First-principles data

Calculations on BeIn2SiN4 [I-42m] with DFT-HSE06 yield a mean atomic volume of 11.6 A^3/atom.
Calculations on Sn$_3$P$_4$ [No. 215] with PET-OMAD-S+D3(BJ) (machine-learned potential) yield a mean atomic volume of 23.2 A^3/atom.
With DFT-r2SCAN, we obtain for CsCaSbCl6 [P312] a mean atomic volume of 36.7 A^3/atom.
Calculations on K$_3$SbBr$_6$ [No. 225] with DFT-r2SCAN yield a mean atomic volume of 40.1 A^3/atom.
With rMS-RPBEl, we obtain for Pt2Al3 [P-3m1] (-1.2% uniaxial strain along [0001]) a mean atomic volume of 16.0 A^3/atom.
With DFT-HSE06, we obtain for TiMo4Ge3 [I4/mmm] a mean atomic volume of 15.1 A^3/atom.
With DFT-r2SCAN, we obtain for W$_3$RuC$_2$N$_2$ [No. 156] a mean atomic volume of 10.4 A^3/atom.
With r2SCAN+rVV10, we obtain for Mo5Rh3Ni2 [Cm] (at 10 GPa) a mean atomic volume of 13.4 A^3/atom.
Calculations on ordered Hg$_{0.75}$Zn$_{0.25}$Te [No. 25] with DFT-PBEsol yield a mean atomic volume of 32.7 A^3/atom.
With vdW-DF3-opt2, we obtain for monteponite (CdO) (under uniaxial strain of -1.5% in the [001] direction) a mean atomic volume of 13.2 A^3/atom. Experiment gives unstrained CdO (Fm-3m) a volume of 12.94 Å³/atom (diffraction).
With HSEsol, we obtain for CrV3P4 [Pm] (-1% biaxial strain in the (001) plane) a mean atomic volume of 12.2 A^3/atom.
With PET-OMat-S (machine-learned potential), we obtain for Ga$_2$B$_3$As$_3$Sb$_2$ [No. 44] a mean atomic volume of 19.5 A^3/atom.
With DFT-PBEsol, we obtain for AlB$_2$N$_2$P [No. 156] a mean atomic volume of 9.4 A^3/atom.
With DFT-PBEsol, we obtain for Ga$_2$Pd$_9$Hf [No. 123] a mean atomic volume of 14.8 A^3/atom.
Calculations on Al$_4$GaInN$_2$As$_4$ [No. 12] with PET-OMat-S (machine-learned potential) yield a mean atomic volume of 15.8 A^3/atom.
Calculations on Ga$_3$Co$_3$Fe$_3$Ti$_2$Hf [No. 44] with PET-OMat-S (machine-learned potential) yield a mean atomic volume of 12.7 A^3/atom.
With r2SCAN+D3(BJ), we obtain for AuAgS [No. 15] a mean atomic volume of 22.1 A^3/atom.
With DFT-r2SCAN, we obtain for LuKTe$_2$ [No. 194] a mean atomic volume of 34.6 A^3/atom.
Calculations on AlCo$_3$Nb$_2$ [No. 123] (biaxial ε$_∥$ = +4.5%, (110) plane) with DFT-r2SCAN yield a mean atomic volume of 13.4 A^3/atom.
Calculations on MoN [No. 62] with DFT-PBEsol yield a mean atomic volume of 9.8 A^3/atom. In experiments on MoN (P63mc), the volume is 10.01 Å³/atom (diffraction).
Calculations on Cu$_6$Ni [No. 69] with EAM (force field) (remark: doubtful: it relaxed to a cell whose proportions differ from the given one's by over 8%) yield a mean atomic volume of 12.3 A^3/atom.
Calculations on In3Ga4P6As [R3m] (+2% biaxial strain in the (0001) plane) with DFT-HSE06 yield a mean atomic volume of 23.7 A^3/atom.
Calculations on BiSr$_3$O$_6$ [No. 148] (under uniaxial strain of -0.5% in the [0001] direction) with DFT-PBEsol yield a mean atomic volume of 16.3 A^3/atom.
Calculations on ordered In$_{0.2}$Ga$_{0.8}$N [No. 8] (6 GPa) with GFN1-xTB (tight binding) yield a mean atomic volume of 12.9 A^3/atom.